Computed values

CoPtO₂ (R3̄m) (+1.2% biaxial strain parallel to (0001)) was studied in SCAN, where its computed bandgap equals 0.0 eV. When unstrained CoPtO2 (delafossite 3R, R-3m) is measured, the band gap is 0 eV (metallic, no gap).
Within DFT-LDA, Sn₂Ca (P3̄m1) (uniaxial strain ε = +3% along [112̄0]) is found to have a computed bandgap of 0.0 eV.
HgNaSb (P4/nmm) was studied in HSE06 hybrid DFT, where its computed bandgap equals 0.0 eV.
Within HSE06 hybrid DFT, Al₂PAs (Pmc2₁) (6 GPa) is found to have a computed bandgap of 2.3 eV.
BiIn₂Pt₄Ti₄Sb (I4̄) (uniaxial strain ε = +1.5% along [110]) was studied in HSE06 hybrid DFT, where its computed bandgap equals 1.2 eV.
Pt₈B₃C (P4/mmm) was studied in HSE06 hybrid DFT, where its computed bandgap equals 0.0 eV.
Within PBEsol+SOC, Au₃Zr (I4/mmm) is found to have a computed bandgap of 0.0 eV.
Cu₄ScMg (F4̄3m) (at the lattice parameters of MgYCu₄) was studied in WC, where its computed bandgap equals 0.0 eV.